DFT results

KLaNbTiO6 in F-43m | GGA-PBEsol | V/N 12.3 Å³ per atom
B2 RuAl in Pm-3m, -0.8% uniaxial strain along [001] | PET-MAD-S 1.6 (machine-learned potential) | V/N 13.2 Å³ per atom [observed: unstrained RuAl (Pm-3m): volume 13.39 Å³/atom (diffraction)]
PdNiAg<sub>2</sub> in Pmmm | RPBE (remark: doubtful) | D(E) averaged from about 0.2 eV below to about 0.2 eV above E<sub>F</sub> 0.978 states/eV per atom | spin polarization around the Fermi energy -58.72 %
Zr<sub>2</sub>NbWC<sub>4</sub> in C2/m, -2.4% [100] uniaxial strain | GGA-PBE | calculated E<sub>g</sub> 0.00 eV
Ge<sub>4</sub>SSe<sub>3</sub> in Pm | GW (G0W0 from PBE) | calculated E<sub>g</sub> 1.29 eV [observed: GeS0.25Se0.75 (alloy, Pnma): band gap 1.27 eV (nanostructure, diffuse reflectance)]
rhombohedral double perovskite Ba<sub>2</sub>LaIrO<sub>6</sub>, under biaxial strain of +1.2% in the (0001) plane | revPBE | magnetization M 0.20 μB per atom
Sr2ZrNbO6 in P4/mmm, at 12 GPa | GGA-PBE | D(E) averaged from about 0.2 eV below to about 0.2 eV above E<sub>F</sub> 0.197 states/eV per atom
cassiterite (tin dioxide) | HSE06@PBE | calculated E<sub>g</sub> 3.01 eV [observed: band gap 3.6 eV (300 K, optical)]
LuFePt in Imma | GGA-PBE | V/N 17.1 Å³ per atom
ZnSiO3 in C2/m, +1% uniaxial strain along [010] | rigid-ion Morse (force field) (remark: doubtful: it relaxed to a cell whose proportions differ from the given one's by over 8%) | wavenumber of the lowest-lying optical phonon at the Brillouin zone centre (negative if imaginary) 103.8 1/cm
MnFe<sub>3</sub> in P4/mmm | PET-OMat-S (machine-learned potential) | formation enthalpy 0.04 eV atom⁻¹
matlockite-type BaFBr in P4/nmm, +1.2% uniaxial strain along [110] | GGA-PBEsol | V/N 24.5 Å³ per atom [observed: unstrained BaFBr (P4/nmm): volume 25.20 Å³/atom (diffraction)]
HfZrN<sub>2</sub> in P4/mmm, -1% [110] uniaxial strain | GGA-PBE | avg. transverse strain ε<sub>T</sub> 0.177 %
MgY<sub>2</sub>Ge<sub>2</sub> in P4/mbm | GGA-PBEsol | lattice constant a 7.196 Å | c 4.194 Å | density ρ 5.312 g cm⁻³ | average nearest-neighbor distance ⟨d<sub>NN</sub>⟩ 2.742 Å
CrMn3O8 in C2/m, +1.6% uniaxial strain along [001] | optB88-vdW | magnetization M 0.09 μB per atom
rutile titanium dioxide in P4<sub>2</sub>/mnm, under biaxial strain of -1% in the (001) plane | GGA-PBEsol | V/N 10.2 Å³ per atom [observed: unstrained TiO2 (P42/mnm): volume 10.39 Å³/atom (diffraction)]
cadmium diphosphide (CdP<sub>2</sub>) in I4<sub>1</sub>22 | GGA-PBEsol | V/N 21.7 Å³ per atom [observed: CdP2 (Pna21): volume 23.07 Å³/atom (diffraction)]
MgCrPBr in Pmm2, shear strain of +3% between the [010] and [001] directions | revPBE | D(E) averaged from about 0.2 eV below to about 0.2 eV above E<sub>F</sub> 0.405 states/eV per atom | mean Fermi speed 2.757 10⁵ m/s | spin polarization around the Fermi energy 100 % | maximum atom-resolved spin moment 3.334 μ_B
YCd<sub>3</sub> in Fm-3m | GGA-PBEsol | elastic stiffness constant C<sub>44</sub> 41.47 GPa | Hill-averaged Poisson ratio 0.329 | longitudinal sound speed in the polycrystalline material 3.597 km/s | S-wave velocity of the polycrystalline material 1.816 km/s | Debye temperature from elastic constants 216.7 K
IrAgCuIn in Pmmm, under biaxial strain of -0.75% in the (001) plane | GGA-PBEsol (remark: doubtful) | average in-plane stress (tensile positive) -1.863 GPa
VSn2 in P6422, +3.6% uniaxial strain along [0001] | GGA-PBEsol | V/N 19.4 Å³ per atom [observed: unstrained VSn2 (Fddd): volume 20.24 Å³/atom (diffraction)]
Fe<sub>14</sub>CoNi in Cmmm, under biaxial strain of -1% in the (001) plane | EAM (force field) | strain energy per atom 2.517 meV atom⁻¹ | average in-plane stress (tensile positive) -3.531 GPa
YAl<sub>3</sub>O<sub>6</sub> in R3, +0.8% [0001] uniaxial strain | GGA-PBEsol (remark: doubtful) | direction-averaged hole mass m<sub>h</sub> (harmonic mean) 2.128 m_e
zinc-blende GaBi in F-43m | HSEsol | calculated E<sub>g</sub> 0.00 eV
cubic antiperovskite MgCNi<sub>3</sub> | AM05 | D(E) averaged from about 0.2 eV below to about 0.2 eV above E<sub>F</sub> 0.883 states/eV per atom
manganese arsenide (MnAs) in Pnma, under biaxial strain of -0.5% in the (001) plane | GGA-PBEsol | magnetization M 0.80 μB per atom [observed: unstrained MnAs (phase not stated): saturation moment per atom 1.7 μB (saturation moment at 0 K)]
Cd<sub>2</sub>SSe in R3m, under biaxial strain of -2% in the (0001) plane | SevenNet-l3i5+D3(BJ) (machine-learned potential) | strain energy per atom 5.305 meV atom⁻¹ | average in-plane stress (tensile positive) -1.588 GPa
CoNi<sub>2</sub>Si<sub>6</sub> in Immm, under biaxial strain of +2.25% in the (001) plane | LDA | D(E) averaged from about 0.2 eV below to about 0.2 eV above E<sub>F</sub> 0.170 states/eV per atom | strain energy per atom 13.43 meV atom⁻¹ | average in-plane stress (tensile positive) 7.237 GPa
HfTi<sub>2</sub>VS<sub>8</sub> in Pmmm, ε<sub>biax</sub> = +2% in the (100) plane, all other strains zero | GGA-PBE | maximum atom-resolved spin moment 1.029 μ_B | strain energy per atom 8.379 meV atom⁻¹ | average in-plane stress (tensile positive) 3.131 GPa
NaMgHBr<sub>2</sub> in Pmmm, under an applied pressure of 0.5 GPa | CHGNet 0.3.0 (machine-learned potential) | V/N 22.0 Å³ per atom
NdCr<sub>2</sub>BAs in Cmcm | GGA-PBE | V/N 15.6 Å³ per atom
BiTiO<sub>3</sub> in R3m | MACE-MPA-0 (machine-learned potential) | V/N 13.1 Å³ per atom